At the PBE0 level, Hf-site vanadium in ordered Hf0.5Zr0.25Ti0.25Se2 in P2/m (1-in-6 replacement) (remark: doubtful: the k-mesh, or the interpolation on it, may be too coarse) shows a computed widest gap near the Fermi level of 0.624 eV, a computed gap between filled and empty levels of 0.624 eV and a net spin moment of the cell of 1 μB. At the mTASK level, Cd substituting for Ag in RbK2Ag3Sb2 in R-3m (1 in 12) shows a computed widest gap near the Fermi level of 1.902 eV and a computed gap between filled and empty levels of 0.000 eV. According to DFT-PBEsol, La-site Ba (Ba_La) in rhombohedral lanthanum chromite (1-in-8 replacement) has a computed widest gap near the Fermi level of 1.252 eV and a computed gap between filled and empty levels of 0.000 eV. Experimentally, undoped LaCrO3 (orthorhombic, Pnma) has an optical gap of 3.4 eV (optical measurement). According to hybrid DFT (HSE06), neutral Cl on the S site (Cl_S) in Hg3ZrS2Cl6 in P21/c (48-atom supercell) has a computed widest gap near the Fermi level of 2.212 eV, a computed gap between filled and empty levels of 1.143 eV, a net spin moment of the cell of 1 μB and a largest spin moment on one atom of 0.297 μB. At the DFT (r2SCAN) level, Al4B2As3Sb3 in Cm shows a computed widest gap near the Fermi level of 0.460 eV and a computed gap between filled and empty levels of 0.460 eV. According to HISS, N substituting for O (site 5 of 5) in Li4TeO5 in P-1 (1 in 20) has a computed widest gap near the Fermi level of 4.110 eV, a computed gap between filled and empty levels of 4.110 eV, a net spin moment of the cell of 1 μB and a largest spin moment on one atom of 0.714 μB. According to HISS, Sn2OF5 in C2/m has a computed widest gap near the Fermi level of 4.286 eV and a computed gap between filled and empty levels of 4.286 eV. According to hybrid DFT (HSE06), ordered Sn0.4Ge0.2Si0.4 in P1 has a computed widest gap near the Fermi level of 0.785 eV and a computed gap between filled and empty levels of 0.785 eV. At the HSEsol level, Cu substituting for Cd in CdZn3O4 in Pmn21 (1 in 4) shows a computed widest gap near the Fermi level of 1.975 eV, a computed gap between filled and empty levels of 1.975 eV, a net spin moment of the cell of 1 μB and a largest spin moment on one atom of 0.768 μB. Experiment gives CdZn3O4 (alloy, P63mc) a band gap of 2.46 eV (film, near-band-edge luminescence). According to r2SCANh, a neutral vacancy on the C sublattice (V_C) in potassium silver carbonate in Pcca (24-atom supercell) has a computed widest gap near the Fermi level of 1.291 eV, a computed gap between filled and empty levels of 1.082 eV, a net spin moment of the cell of 2 μB and a largest spin moment on one atom of 0.978 μB. According to mBEEF, Ge substituting for Ga in chalcopyrite CuGaS2 in I-42d (1 in 8) (remark: doubtful) has a computed widest gap near the Fermi level of 0.510 eV. Experimentally, undoped CuGaS2 (chalcopyrite, I-42d) has a band gap of 2.5 eV. According to TASK, a neutral vacancy on the Br sublattice (V_Br) in Sr2SbBr in R-3m (28-atom supercell) (remark: doubtful) has a computed widest gap near the Fermi level of 1.741 eV. At the evGW0@r2SCAN level, antiferroelectric lead zirconate shows a computed widest gap near the Fermi level of 3.806 eV and a computed gap between filled and empty levels of 3.806 eV. According to hybrid DFT (HSE06), Cu2ZnI4 in I-42m has a computed widest gap near the Fermi level of 3.098 eV and a computed gap between filled and empty levels of 3.098 eV. In the lab, Cu2ZnI4 (I-42m) shows a band gap of 3.1 eV (film, optical absorption). At the MGGAC level, vanadium-site Bi (Bi_V) in SrVO3 in P21/m (1-in-6 replacement) shows a computed widest gap near the Fermi level of 0.841 eV and a computed gap between filled and empty levels of 0.439 eV. At the PBE0 level, As substituting for N in SrNbNO2 in Ima2 (1 in 6) shows a computed widest gap near the Fermi level of 2.110 eV and a computed gap between filled and empty levels of 2.110 eV. Experiment gives undoped SrNbNO2 (perovskite) an optical gap of 1.8 eV. At the hybrid DFT (HSE06) level, As substituting for O (site 2 of 3) in Y4S3O4 in Amm2 (1 in 12) (remark: doubtful) shows a computed widest gap near the Fermi level of 0.716 eV. According to BLYP, chalcopyrite silver aluminum sulfide in I-42d has a computed widest gap near the Fermi level of 2.017 eV and a computed gap between filled and empty levels of 2.017 eV. As measured, it has a band gap of 3.19 eV (the energy of the direct band-edge exciton, at 300 K, by thermoreflectance spectroscopy, on a single crystal). According to hybrid DFT (HSE06), a neutral vacancy on the Ti sublattice (V_Ti) (site 2 of 2) in Ti3GeO8 in Cmmm (24-atom supercell) has a computed widest gap near the Fermi level of 2.160 eV, a computed gap between filled and empty levels of 0.000 eV, a net spin moment of the cell of 4 μB and a largest spin moment on one atom of 0.915 μB. At the hybrid DFT (HSE06) level, Ba2V3O9 in P21 shows a computed widest gap near the Fermi level of 2.888 eV, a computed gap between filled and empty levels of 2.888 eV and a largest spin moment on one atom of 0.781 μB. According to hybrid DFT (HSE06), a neutral Sc-on-Sn antisite (site 2 of 2) in ScAgSn2Se4 in P2/m (32-atom cell) has a computed widest gap near the Fermi level of 1.000 eV and a computed gap between filled and empty levels of 0.000 eV. According to DFT-PBEsol, In substituting for Mg in MgO2 in Pa-3 (12.5% In) has a computed widest gap near the Fermi level of 2.939 eV and a computed gap between filled and empty levels of 0.000 eV. In experiments on MgO2 (Pa-3), the optical gap is 4.41 eV (nanostructure, UV-Vis absorption). According to DD-RSH-CAM, In-site Sn (Sn_In) (site 4 of 8) in ordered InTe0.25Se0.5S0.25 in Pm (1-in-16 replacement) has a computed widest gap near the Fermi level of 0.250 eV and a computed gap between filled and empty levels of 0.000 eV. According to hybrid DFT (HSE06), YScIn2N4 in P21/m has a computed widest gap near the Fermi level of 2.164 eV and a computed gap between filled and empty levels of 2.164 eV. According to OFR2, O-site P (P_O) (site 2 of 4) in monazite-type lanthanum vanadate (1-in-16 replacement) (remark: doubtful) has a computed widest gap near the Fermi level of 1.243 eV. In experiments on undoped LaVO4 (monoclinic monazite, P21/c), the band gap is 3.4 eV (powder, 300 K, diffuse reflectance). According to DFT-PBEsol, O-site N (N_O) (next to 1 Ga and 1 Nb) in Ba2GaNbO6 in P4/mmm (1-in-24 replacement) (remark: doubtful: the moment doesn't fit the electron count, so bands are partly filled on this k-mesh) has a computed widest gap near the Fermi level of 0.816 eV and a computed gap between filled and empty levels of 0.000 eV. At the r2SCAN+D3(BJ) level, BaSr2MgSi2O8 in P-3m1 shows a computed widest gap near the Fermi level of 5.758 eV and a computed gap between filled and empty levels of 5.758 eV. According to HSE06+D3(BJ), ordered GaTeBr0.5I0.5 in Cm has a computed widest gap near the Fermi level of 1.772 eV and a computed gap between filled and empty levels of 1.772 eV. At the DFT (LDA) level, ordered In0.75Ga0.25Se0.5S0.5 in P3m1 shows a computed widest gap near the Fermi level of 0.370 eV and a computed gap between filled and empty levels of 0.370 eV. At the DD-PBE0 level, In3GaAl3N7 in Cm shows a computed widest gap near the Fermi level of 2.220 eV and a computed gap between filled and empty levels of 2.220 eV. According to r2SCAN0, cesium copper tribromide in C2221 (remark: doubtful: a missing or small moment may come from starting with too little spin, or none) has a computed widest gap near the Fermi level of 3.792 eV and a computed gap between filled and empty levels of 1.122 eV. When it is measured, the band gap is 1.8 eV (orthorhombic, face-sharing octahedral dimers, powder, 300 K, diffuse reflectance UV-Vis). According to hybrid DFT (HSE06), neutral Ga on the Al site (Ga_Al) (site 2 of 5) in GaAl5P3As3 in Pm (24-atom supercell) has a computed widest gap near the Fermi level of 2.028 eV and a computed gap between filled and empty levels of 2.028 eV.